DFT results

[DFT-r2SCAN] NiPt2V (space group No. 139): V/N = 13.4 A^3/atom
[DFT-r2SCAN] FeO2Tl (space group No. 166): V/N = 13.4 A^3/atom
[DFT-r2SCAN] Ca2N3P (space group No. 36): V/N = 13.8 A^3/atom
[DFT-PBE] As2SnTh (space group No. 123): V/N = 27.2 A^3/atom
[r²SCAN+rVV10] Cs2O (space group No. 227): V/N = 32.0 A^3/atom; vs experiment: Cs2O (R-3m): volume 33.10 Å³/atom (diffraction)
[DFT-r2SCAN] Be2H6Mg (space group No. 122): V/N = 10.3 A^3/atom
[DFT-r2SCAN] C6Na (space group No. 194): V/N = 10.5 A^3/atom
[DFT-r2SCAN] ScReC2 (space group Pnma): V/N = 11.3 A^3/atom
[DFT-r2SCAN] F3HOPd2 (space group No. 4): V/N = 11.9 A^3/atom
[r²SCAN+rVV10] beta-Ni3Sb (space group Fm-3m): V/N = 12.5 A^3/atom; vs experiment: Ni3Sb (Pmmn): volume 13.02 Å³/atom (diffraction)
[DFT-r2SCAN] Li5NO (space group No. 194): V/N = 8.3 A^3/atom
[DFT-r2SCAN] zircon-type EuO4V: V/N = 13.9 A^3/atom
[DFT-r2SCAN] Mg2PtZr7 (space group No. 99): V/N = 22.2 A^3/atom
[DFT-r2SCAN] SrAl2SiN4 (space group Pc): V/N = 12.2 A^3/atom
[DFT-r2SCAN] C2K2Pd (space group No. 194): V/N = 23.7 A^3/atom
[DFT-r2SCAN] KNbSe2 (space group No. 194): V/N = 22.9 A^3/atom; vs experiment: volume 22.34 Å³/atom (diffraction)
[DFT-PBE] chalcopyrite AlCuS2: V/N = 18.8 A^3/atom; vs experiment: volume 18.57 Å³/atom (diffraction)
[r²SCAN+U] Cs5Co2O7 (space group Fmm2): V/N = 24.6 A^3/atom
[r²SCAN+rVV10] BeBrF (space group No. 189): V/N = 19.0 A^3/atom
[DFT-PBEsol] K6O7Si2 (space group No. 148): V/N = 17.9 A^3/atom; vs experiment: K6O7Si2 (P21/c): volume 17.05 Å³/atom (diffraction)
[r²SCAN+U+rVV10] HO2V (space group No. 62): V/N = 8.7 A^3/atom
[DFT-r2SCAN] FeLaRb8 (space group No. 69): V/N = 72.9 A^3/atom
[DFT-PBE] P2Ru2Zr (space group No. 139): V/N = 14.8 A^3/atom
[DFT-r2SCAN] FeNi3Be4 (space group Im-3m): V/N = 8.8 A^3/atom
[DFT-r2SCAN] CdEuGeLi (space group No. 216): V/N = 21.6 A^3/atom
[DFT-r2SCAN] Co3Fe3Si2 (space group No. 115): V/N = 10.8 A^3/atom
[r²SCAN+rVV10] NiTaTe5 (space group No. 63): V/N = 26.7 A^3/atom
[DFT-PBE] Mn2Rh2Ir (space group I4/mmm): V/N = 13.4 A^3/atom
[DFT-r2SCAN] FeGeMnSc (space group No. 216): V/N = 14.6 A^3/atom
[DFT-r2SCAN] As4GdPd4Sr2 (space group No. 47): V/N = 20.9 A^3/atom
[r²SCAN+U] Ca5Mn2O7 (space group P-1): V/N = 12.9 A^3/atom
[HSEsol] Cs2Hg6S7 (space group No. 102): V/N = 26.9 A^3/atom; vs experiment: volume 27.62 Å³/atom (215 K, diffraction)